formula	symmetry	case	lab value	functional	volume [Å³ per atom]
NiCdC₆N₆	Fm-3m, cubic	-	-	GGA-PBEsol	22
CdHgZn6Te8	Cm	+1.5% uniaxial strain along [010]	-	r²SCAN	30
Co₄AuSn₅	P4/mmm, tetragonal	-	-	MACE-MPA-0 (machine-learned potential)	17
SrWPO₂	P4/mmm, tetragonal	under an applied pressure of 4 GPa	-	PET-OMat-S (machine-learned potential)	16
Lu₄Pd₅In	P4/mmm, tetragonal	-	-	SevenNet-l3i5 (machine-learned potential)	20
TiMoCo₆	Fm-3m, cubic	-	-	GGA-PBEsol	11
La₄Ni₃O₈	I4/mmm, tetragonal	under an applied pressure of 4 GPa	La4Ni3O8 (I4/mmm) at ambient pressure: volume = 13.72 Å³/atom (diffraction)	PET-OMAD-S (machine-learned potential)	13
Ti₂HfMoC₄	C2/m, monoclinic	(001) in-plane biaxial strain of +1.5%	-	HSE	11
Sr₂YFeO₆	Fm-3m, cubic	-	-	LAK	13
ordered CdS₀.₂₅Se₀.₅Te₀.₂₅	Pmm2, orthorhombic	under an applied pressure of 2 GPa	-	GGA-PBEsol	28
NbCo₃Si₄	R3, rhombohedral	-	-	r²SCAN	12
Hf₂FePtSb₂	I-42d, tetragonal	-	-	MACE-MPA-0 (machine-learned potential)	20
MnCo3	P4/mmm	-	-	GGA-PBEsol	11
Cu4Zn3	Immm	at 2.5 GPa	-	HSE	13
ordered Mg₀.₂₅Hg₀.₇₅S	R3m, rhombohedral	(11-20) in-plane biaxial strain of +4.5%	-	r²SCAN	26
LaCoH5	Immm	at 6 GPa	-	GGA-PBEsol	8